As measured, InAgTe2 (I-42d) has a volume of 33.02 Å³/atom (diffraction). According to MACE-MPA-0 (machine-learned potential), InAgTe₂ in R3̄m has a mean atomic volume of 27.9 Å3/atom.
At the r²SCAN level, ordered Hf₀.₂₅Zr₀.₇₅O₂ in Immm shows a mean atomic volume of 12.8 Å3/atom.
According to GGA-PBE, cubic perovskite HfSrO₃ has a mean atomic volume of 14.2 Å3/atom.
According to rev-vdW-DF2, GeSb₂SeTe₃ in R3m has a mean atomic volume of 29.9 Å3/atom.
According to GGA-PBEsol, AlGa₂BP₄ in Cm has a mean atomic volume of 17.8 Å3/atom.
According to PET-MAD-S 1.6 (machine-learned potential), HfTiCN in R3m has a mean atomic volume of 11.0 Å3/atom.
Experiment gives Bi2Te2S (R-3m) a volume of 32.48 Å³/atom (diffraction). At the DFT-LDA level, Bi₂Te₂S in R3m shows a mean atomic volume of 29.8 Å3/atom.
According to GGA-PBEsol, Y6FeCu3 in P-6 has a mean atomic volume of 22.6 Å3/atom.
At the PET-OMAD-S (machine-learned potential) level, MoCuKN₂ in P4̄m2 shows a mean atomic volume of 16.2 Å3/atom.
According to SevenNet-l3i5 (machine-learned potential), Cu12AlZnBi2 in P-6m2 has a mean atomic volume of 14.4 Å3/atom.
According to PET-OMat-S (machine-learned potential), ordered Sn₀.₂₅Si₀.₂₅Ge₀.₅ in P4̄m2 has a mean atomic volume of 25.7 Å3/atom.
According to SevenNet-0 (machine-learned potential), ScInLa₂O₆ in R3 has a mean atomic volume of 14.3 Å3/atom.
At the PET-MAD-S 1.6 (machine-learned potential) level, CSi₃ in C2/m shows a mean atomic volume of 15.5 Å3/atom.
At the GGA-PBEsol level, Ge₄Bi₃SbTe₁₀ in Pm (remark: doubtful: the k-mesh, or the interpolation on it, may be too coarse) shows a mean atomic volume of 31.3 Å3/atom.
According to r2SCAN+D4, alpha-AlNaO₂ has a mean atomic volume of 9.3 Å3/atom.
At the PBE+U level, Ti₂ZrSi₃O₁₂ in P1 shows a mean atomic volume of 17.2 Å3/atom.
As measured, ZnS (F-43m) has a volume of 19.84 Å³/atom (diffraction). At the GGA-PBEsol level, cubic ZnS shows a mean atomic volume of 19.2 Å3/atom.
According to GGA-PBE, Nb₂SiN in P4/mmm has a mean atomic volume of 14.0 Å3/atom.
According to PET-OMat-S (machine-learned potential), AlY₂N₃ in Immm has a mean atomic volume of 12.9 Å3/atom.
Measurements on Ag3KSe2 (C2/m) find a volume of 23.98 Å³/atom (diffraction). According to MACE-MPA-0 (machine-learned potential), Ag₃KSe₂ in C2/m has a mean atomic volume of 25.1 Å3/atom.
According to r²SCAN, PbSnMgBr₆ in P312 has a mean atomic volume of 32.1 Å3/atom.
Experimentally, Ni (Fm-3m) has a volume of 10.94 Å³/atom (293 K, diffraction). At the GGA-PBE level, hcp Ni in P6₃/mmc shows a mean atomic volume of 10.9 Å3/atom.
When TiO2 (P42/mnm) is measured, the volume is 10.41 Å³/atom (diffraction). According to GGA-PBE, rutile TiO₂ has a mean atomic volume of 10.7 Å3/atom.
In the lab, Ru3LaSi2 (P63/m) shows a volume of 16.55 Å³/atom (diffraction). According to GGA-PBEsol, Ru₃LaSi₂ in P6/mmm has a mean atomic volume of 16.4 Å3/atom.
At the GGA-PBEsol level, ZnGaAlO4 in Imma shows a mean atomic volume of 9.9 Å3/atom.
According to GGA-PBEsol, ordered Mg₀.₅Cd₀.₅Te in I4̄2d has a mean atomic volume of 33.7 Å3/atom.
At the GGA-PBE level, SnSi2O6 in C2/c shows a mean atomic volume of 12.6 Å3/atom.
Experiment gives BeBr2 (Ibam) a volume of 26.77 Å³/atom (diffraction). At the SevenNet-l3i5+D3(BJ) (machine-learned potential) level, BeBr₂ in Ibam shows a mean atomic volume of 25.7 Å3/atom.
Experimentally, LiOH (P4/nmm) has a volume of 9.08 Å³/atom (diffraction). At the r2SCAN+D3(BJ) level, LiOH in P4/nmm shows a mean atomic volume of 8.3 Å3/atom.
According to GGA-PBE, scheelite-type WBaO₄ in I4₁/a has a mean atomic volume of 17.6 Å3/atom.
At the PET-OMat-S (machine-learned potential) level, VTiGe₂Si₂ in F222 shows a mean atomic volume of 14.5 Å3/atom.
According to GGA-PBEsol, Al₃Rh in P6̄m2 has a mean atomic volume of 15.1 Å3/atom.